First-principles data

NaSnSb (space group R3m)
functional: DFT (r2SCAN)
volume per atom: 32.0 Å^3/atom

CrRh (space group Pmma), pressurized to 6 GPa
functional: hybrid DFT (HSE06)
volume per atom: 12.1 Å^3/atom

InGa4PBi4 (space group R3m)
functional: DFT (r2SCAN)
volume per atom: 30.8 Å^3/atom

TeO2 (space group Fdd2), uniaxial strain ∥ [010]: +2%
functional: hybrid DFT (HSE06)
volume per atom: 16.3 Å^3/atom
experiment: unstrained TeO2 (P41212): volume = 14.66 Å³/atom (diffraction)

CdZn2STe2 (space group I-4m2), -3% uniaxial strain along [001]
functional: MACE-MPA-0 (machine-learned potential)
volume per atom: 28.4 Å^3/atom

LaNiCuGa (space group R3m), uniaxial strain ∥ [1-100]: -1.5%
functional: HSE03
volume per atom: 19.1 Å^3/atom

Ti2HfGa5 (space group I4mm)
functional: PET-OMat-S (machine-learned potential)
volume per atom: 16.8 Å^3/atom

ordered Mg0.5Zn0.5Se (space group P-4m2)
functional: PET-OMat-S (machine-learned potential)
volume per atom: 25.3 Å^3/atom